At the r2SCAN+D4 level, alpha-KYbW₂O₈ (remark: the highest of several in any direction; with HSE06's ε∞) shows a LO phonon frequency at Γ of 951 cm^-1.
At the optB86b-vdW level, wurtzite ZnS (P63mc) shows an atomic volume of 19.7 Å³/atom. In the lab, ZnS (P63mc) shows a volume of 19.81 Å³/atom (diffraction).
According to PET-OMat, harmonic, on a structure that the potential relaxed and DFT didn't, rock-salt KCl (Fm-3m) has a TO phonon wavenumber at the Brillouin zone centre of 125 cm^-1. When it is measured, the zone-centre TO phonon is 141 cm⁻¹ (NaCl structure, 300 K, inelastic neutron scattering).
At the PBE+D3 level, Co₂FeSi (Fm3̄m, #225) shows an atomic volume of 10.8 Å³/atom.
At the r2SCAN+D3 level, Bi4Si3O12 (I-43d) (remark: of the electrons alone, at long wavelengths) shows a refractive index of 1.99 and a birefringence of 0.000. Experimentally, it has a refractive index of 2.05 (eulytine, at 589 nm).
According to PBE+D3, rock-salt VO has a formation enthalpy of -1.67 eV atom⁻¹. In experiments on VO (Fm-3m), the formation enthalpy is -431.8 kJ/mol (face-centred cubic, 298 K).
According to revTPSS, CsYHgSe₃ (Cmcm, #63) has an a-axis length of 4.252 Å, a length of lattice vector b of 16.203 Å and a length of lattice vector c of 11.015 Å. In the lab, it shows a = 4.223, b = 15.839, c = 10.997 Å (153 K, diffraction, on the paper's own axes).
At the HSEsol level, Co3O4 (Fd-3m) shows a calculated minimum direct energy gap of 3.39 eV.